Calculations on NiCr2O4 (nickel chromite) [Fd-3m] (+4.5% biaxial strain in the (001) plane, other dimensions held) with DFT-PBEsol yield a density of states within about 0.4 eV of the Fermi level of 0.539 states/eV per atom, a spin polarisation near the Fermi level of 99.73 %, a largest spin moment on one atom of 2.708 μB, an energy relative to the unstrained cell of 47.17 meV/atom and a mean in-plane stress, positive in tension of 15.88 GPa. Experimentally, unstrained NiCr2O4 (Fddd) has an ordered moment of 1.83 μB (for Ni, 2 K, neutron powder diffraction).